HSE06 gives cubic double perovskite Ba₂BiO₆Ta ((001)-plane biaxial strain: +1.6%, cell clamped out of plane) a calculated minimum direct band gap of 3.818 eV. As measured, Ba2BiO6Ta (R-3) has a band gap of 3.2 eV (film, 40 nm, optical absorption).
r2SCAN predicts that Al₂AsSb (R3m, #160) has a harmonic average of the effective mass of holes over crystal directions of 0.256 m_0.
PET-OMat-S (machine-learned potential) gives In₂NiZn (P3̄m1, #164) (remark: without LO-TO splitting) a maximum zone-center phonon frequency (no LO-TO splitting) of 246 cm⁻¹.
MACE-MPA-0 (machine-learned potential) gives CdO₃SnZn (Pmm2, #25) an average volume per atom of 17.9 A^3/atom.
PET-OMat-S (machine-learned potential) predicts that aluminium tantalate (Cmc2₁, #36) (biaxially strained by -1.5% in the (001) plane) has an average volume per atom of 12.1 A^3/atom. Experimentally, unstrained AlTaO4 (C2/m) has a volume of 11.73 Å³/atom (diffraction).
PBE predicts that Fe₃In (Pm3̄m, #221) has a ΔHf of 0.16 eV per atom.
PBEsol gives AlAsIn₃P₃ (P3m1, #156) a calculated minimum direct band gap of 0.571 eV.
PBEsol gives InSbSeTe (Ima2, #46) a ΔHf of -0.11 eV per atom.
rSCAN predicts that T′-La2CuO4 (I4/mmm) (remark: doubtful) has a density of states within about 0.2 eV of the Fermi energy of 0.104 states/eV per atom.
PBEsol predicts that GeSi (Pmma, #51) ((010)-plane biaxial strain: -3%, cell clamped out of plane) has a strain energy per atom of 26.13 meV atom⁻¹ and a mean biaxial stress (tension positive) of -6.807 GPa.
LDA gives hafnium orthosilicate (Cmmm, #65) an average volume per atom of 10.0 A^3/atom. Experimentally, HfSiO4 (I41/amd) has a volume of 10.73 Å³/atom (diffraction).
optB88-vdW predicts that GaN₄Sc₃ (Pmmm, #47) (at the lattice parameters of Sc₃InN₄) has a calculated E_gap of 0.61 eV.
PBE predicts that CaPbHf2O6 (Amm2) has a calculated minimum direct band gap of 3.308 eV.
PBEsol predicts that Cu₂GaO₄Sc (P3̄m1, #164) (at 6 GPa) has a static dielectric constant of 11.5.
PBE gives orthorhombic yttrium nickelate perovskite a calculated density of 6.032 g cm⁻³, a mean nearest-neighbour (NN) spacing of 2.014 Å, an a-axis length of 5.568 Å, a b of 7.440 Å, a length of lattice vector c of 5.199 Å and a Ni-site bond length averaged over the 6 nearest neighbours of 1.973 Å.
PBE predicts that trigonal cesium antimony bromide ([11̄00] axis strained uniaxially by -1%) (remark: without LO-TO splitting) has a maximum zone-center phonon frequency (no LO-TO splitting) of 198 cm⁻¹. Experiment gives unstrained Cs3Sb2Br9 (layered vacancy-ordered perovskite, P-3m1) a highest zone-centre phonon of 210 cm⁻¹ (powder, 300 K, Raman spectroscopy).
PBE predicts that Br₆PbRb₂Sr (P2₁/c, #14) ([100] axis strained uniaxially by -2.4%) has a maximum distance from Rb to its first-shell neighbors of 4.157 Å and a ⟨ε⊥⟩ of 0.596 %.
EAM (force field) predicts that TaMo (Cmmm) (+2.25% biaxial strain in the (100) plane) has an average volume per atom of 17.0 A^3/atom.
WC predicts that GeNbSi₃Ti (C2, #5) ([100] axis strained uniaxially by +1%) (remark: doubtful: it includes the strain energy of another functional's geometry) has a strain energy per atom of 0.829 meV atom⁻¹.
PBE+D3 predicts that BiCuSe₂ (P3m1, #156) has a density of states within about 0.2 eV of the Fermi energy of 0.401 states/eV per atom and a ⟨vF⟩ of 4.017 10⁵ m/s.
r2SCAN predicts that cubic disodium tungstate ([111] axis strained uniaxially by -4.5%) has a strain energy per atom of 6.866 meV atom⁻¹ and a σ (uniaxial, tension positive) of -3.583 GPa.
PET-OMAD-S (machine-learned potential) gives Li₂S₆TaV (R3, #146) (remark: without LO-TO splitting) a maximum zone-center phonon frequency (no LO-TO splitting) of 440 cm⁻¹.
rev-vdW-DF2 gives cadmium(II) oxide (P4/nmm, #129) (remark: doubtful) a density of states within about 0.2 eV of the Fermi energy of 0.132 states/eV per atom.
r2SCAN predicts that Si₂Tc₂Th (I4/mmm, #139) (biaxially strained by +1.6% in the (001) plane) has an a-axis length of 4.354 Å, a length of lattice vector c of 9.491 Å, a calculated density of 8.933 g cm⁻³, a mean nearest-neighbour (NN) spacing of 2.587 Å, a shortest Si–X distance (X in the first shell) of 2.428 Å and a maximum distance from Si to its first-shell neighbors of 2.594 Å.
PBE gives Ca2In2O5 (Pmm2) a calculated minimum direct band gap of 1.447 eV.
PBEsol predicts that BGa₂P₃ (P3m1, #156) has an incompressibility of 100 GPa.
PBEsol predicts that indium monotelluride (Immm, #71) (remark: doubtful) has a Voigt–Reuss–Hill shear modulus of 25.07 GPa, a modulus of elasticity (Hill average) of 64.28 GPa, a VRH Poisson's ratio of 0.282, a longitudinal acoustic velocity (polycrystalline average) of 3.451 km s⁻¹, a vt (polycrystal) of 1.902 km s⁻¹ and an elastic-constant Debye temperature TD of 205.3 K. In the lab, InTe (I4/mcm) shows a Debye temperature of 169 K (single crystal, calorimetric, T^3 term of the specific heat).
PBE+U predicts that FeO₃Sb (R3c, #161) has an average volume per atom of 13.5 A^3/atom.
PW91 gives an ultrathin sheet of MoSSe (remark: doubtful) an ionization energy of 6.06 eV.
MACE-MPA-0 (machine-learned potential) gives Bi₂CuPd₃Sn₂ (Pmm2, #25) (remark: without LO-TO splitting) a maximum zone-center phonon frequency (no LO-TO splitting) of 181 cm⁻¹.
MACE-MPA-0 (machine-learned potential) predicts that Ca4Te3Se (Pm-3m) has a ΔHf of -1.74 eV per atom.
MACE-MPA-0 (machine-learned potential) predicts that GeO₈SiSn₂ (Cmm2, #35) (biaxially strained by -1.5% in the (010) plane) has a min. optical phonon freq. at Γ (imag. as negative) of 134.9 cm⁻¹.